Task: estimate the r2SCAN meta-GGA result for AgScS2 (P-4m2).
Answer: density 3.736 g/cm3, ⟨dNN⟩ 2.479 Å, unit cell dimension a 4.116 Å, unit-cell parameter c 5.691 Å and average distance from the Sc site to its 4 nearest neighbors 2.455 Å

Task: estimate the GGA-PBEsol result for BaHfBi2O8 (C2/m).
Answer: lowest zone-centre optic mode frequency (negative when imaginary) 53.99 cm^-1

Task: estimate the HSE06 hybrid DFT result for double perovskite Sr2AlNbO6.
Answer: computed VBM–CBM gap 4.61 eV

Task: estimate the GGA-PBEsol result for Mo5Pt (No. 65).
Answer: incompressibility 281 GPa

Task: estimate the r2SCAN meta-GGA result for Gd2Mn2Si5Ge (No. 38).
Answer: computed VBM–CBM gap 0.00 eV

Task: estimate the GGA-PBEsol result for MgAgScTe3 (Cm).
Answer: enthalpy of formation -0.65 eV per atom

Task: estimate the r2SCAN meta-GGA result for tiemannite (HgSe) (biaxially strained by +2% in the (110) plane).
Answer: density 7.706 g/cm3, ⟨dNN⟩ 2.695 Å, minimum first-shell distance around Se 2.695 Å, d_max from Se to its first coordination shell 2.698 Å and lattice strain perpendicular to the (110) planes -2.037 %
Experiment gives unstrained HgSe (tiemannite, F-43m) a density of 8.26 g/cm³ (given as specific gravity of mineral).

Q: What does HSE06 hybrid DFT give for HgAsAlSeTe3 (No. 1)?
A: The computed VBM–CBM gap is 1.57 eV.

Q: What does r2SCAN meta-GGA give for BeZn3Te4 (No. 115) (ε_biax = +2.4% in the (100) plane, all other strains zero) (remark: without LO-TO splitting)?
A: The ω_max(Γ) is 435 cm^-1.

Task: estimate the MACE-MPA-0 (machine-learned potential) result for Zr3CuZn2 (No. 123).
Answer: enthalpy of formation -0.22 eV per atom

Q: What does GGA-PBEsol give for CoCu2In2 (No. 156) (under an applied pressure of 8 GPa) (remark: without LO-TO splitting)?
A: The ω_max(Γ) is 254 cm^-1.

Q: What does HSE06 hybrid DFT give for Pb2ClF5 (I4mm)?
A: The density is 4.580 g/cm3, the ⟨dNN⟩ is 2.167 Å, the unit cell dimension a is 6.267 Å, the unit-cell parameter c is 10.06 Å, the avg. NN distance (F) is 2.087 Å and the avg. NN distance (Cl) is 2.420 Å.

Task: estimate the HSE06 hybrid DFT result for Ag2Ga2SSe3 (No. 5) (biaxially strained by +1.6% in the (001) plane) (remark: without LO-TO splitting).
Answer: ω_max(Γ) 330 cm^-1

Task: estimate the HSE12 result for Ba2NiGe (No. 160).
Answer: cell volume per atom 37.2 A^3/atom

Q: What does r2SCAN+D3(BJ) give for AgSbAsF12 (No. 1)?
A: The enthalpy of formation is -2.14 eV per atom.

Q: What does PET-OMAD-S (machine-learned potential) give for Sr6SSe3Te2 (C2/m)?
A: The modulus of rigidity (Hill average) is 26.14 GPa, the aggregate Young's modulus Y (VRH) is 65.60 GPa, the Poisson's ratio from the Hill-averaged bulk and shear moduli is 0.255, the polycrystalline longitudinal sound velocity is 4.136 km s⁻¹, the transverse elastic wave velocity in the polycrystal is 2.372 km s⁻¹ and the Debye temperature (elastic) is 249.0 K.

Q: What does r2SCAN meta-GGA give for Ti4NiAg (No. 65)?
A: The enthalpy of formation is -0.10 eV per atom.

Task: estimate the GGA-PBEsol result for CuAu4Sn (No. 12).
Answer: incompressibility 132 GPa

Task: estimate the r2SCAN meta-GGA result for Cu3Te2 (No. 155).
Answer: enthalpy of formation -0.04 eV per atom

Q: What does HSE06 hybrid DFT give for CrIr2 (C2/m)?
A: The cell volume per atom is 13.9 A^3/atom.

Task: estimate the PBEsol+D3 result for LiSr2NTe (No. 123) (remark: without LO-TO splitting).
Answer: ω_max(Γ) 421 cm^-1

Q: What does HSE06 hybrid DFT give for Nb3MoCN2 (Imm2)?
A: The density of states N(E) averaged over approximately EF ± 0.2 eV is 0.298 states/eV per atom.

Q: What does optB88-vdW give for Mo4S5Se3 (Pm) (remark: doubtful: it includes the strain energy of another functional's geometry)?
A: The enthalpy of formation is -0.84 eV per atom.

Q: What does GGA-PBEsol give for γ-TaNO (under uniaxial strain of -4.5% in the [001] direction)?
A: The computed VBM–CBM gap is 2.24 eV.
Experimentally, unstrained TaNO (C2/m) has an optical gap of 2.15 eV (roughly, at an unstated temperature).